Q: What does PBEsol give for H4MnSb3NS6 in R3 (cell parameters taken from H4MnAs3NS6)?
A: The magnetization M is 0.33 μB per atom.

Task: estimate the OFR2 result for UWB4 in Cmmm.
Answer: magnetization M 0.19 μB per atom

Task: estimate the HSE06 result for Mn2Fe3Ga4 in P-3m1 (at 12 GPa).
Answer: magnetization M 1.67 μB per atom

Task: estimate the PBEsol result for Cr2Co3 in I4/mmm (at 5 GPa) (remark: doubtful).
Answer: magnetization M 0.08 μB per atom

Task: estimate the HSE06 result for HNiOCl in Cm (up-up-down magnetic order).
Answer: magnetization M 0.17 μB per atom

Task: estimate the PBEsol result for SrCu3O4 in P4/mmm (remark: doubtful).
Answer: magnetization M 0.08 μB per atom

Task: estimate the PBEsol result for FeCoAs in P-62m.
Answer: magnetization M 0.72 μB per atom

Task: estimate the r2SCAN result for FeCuSi in P63/mmc (remark: not the ground state).
Answer: magnetization M 0.69 μB per atom

Q: What does PBEsol give for CoNi3Al4 in P4/mmm?
A: The magnetization M is 0.07 μB per atom.

Task: estimate the r2SCAN result for WTi2O6 in P-31m.
Answer: magnetization M 0.22 μB per atom

Task: estimate the r2SCAN result for Ba2FeNbO6 in P4/mmm (starting from the monoclinic Cm structure).
Answer: magnetization M 0.48 μB per atom

Task: estimate the LDA result for CrNiAl2 in P4/mmm.
Answer: magnetization M 0.50 μB per atom

Q: What does mBEEF give for NiVO4 in P2/c?
A: The magnetization M is 0.17 μB per atom.

Task: estimate the PBEsol result for Hg2CuTi-type Mn2CoGe ((001) plane strained biaxially by -2.25%, remaining dimensions unchanged).
Answer: magnetization M 0.75 μB per atom
Measurements on unstrained Mn2CoGe (F-43m) find a saturation moment per atom of 0.7475 μB (polycrystal, 5 K, SQUID).

Task: estimate the r2SCAN result for defect chalcopyrite CoGa2S4 (parallel spins).
Answer: magnetization M 0.43 μB per atom

Task: estimate the HSE06 result for NpAl2 in Fd-3m.
Answer: magnetization M 1.45 μB per atom
Experiment gives NpAl2 (Fd-3m) a saturation moment per atom of 0.4033 μB (bulk magnetization).